crystal & symmetry & theory & remark & ΔE$_{f}$ [eV/atom] & experiment \\
\hline
Ag$_{3}$LaB$_{2}$ & P6/mmm, no. 191 & DFT (PBEsol) & - & 0.3 & - \\
ilmenite CdTiO3 & R-3 & DFT-LDA & - & -2.6 & formation enthalpy = -1231 kJ/mol (298 K, Barin's thermochemical tables) \\
Ta2HfC3 & I4/mmm & MACE-MPA-0 (machine-learned potential) & - & -0.8 & - \\
Pd2AgSn & P-6m2 & r2SCAN meta-GGA & - & -0.2 & - \\
NbRb$_{3}$O$_{8}$ & I$\bar{4}$2m, no. 121 & DFT (PBEsol) & - & -1.5 & - \\
L10 GaTi & - & DFT (PBEsol) & - & -0.5 & - \\
Li$_{2}$NaF$_{3}$ & Immm, no. 71 & PET-MAD-S 1.6+D3(BJ) (machine-learned potential) & - & -3.1 & - \\
Pt7Sb & Fm-3m & r2SCAN meta-GGA & - & -0.1 & - \\
NaCl-type scandium monoselenide & - & DFT-LDA & - & -1.8 & - \\
yttrium vanadate (YVO$_{4}$) & I4$_{1}$/amd, no. 141 & DFT (PBEsol) & - & -3.1 & - \\
AlMoWTa & F$\bar{4}$3m, no. 216 & DFT (PBE) & doubtful: it includes the strain energy of another functional's geometry & 0.1 & - \\
rock-salt SrO & Fm-3m & PBE+D3 & - & -2.8 & formation enthalpy = -589.1 kJ/mol (298 K) \\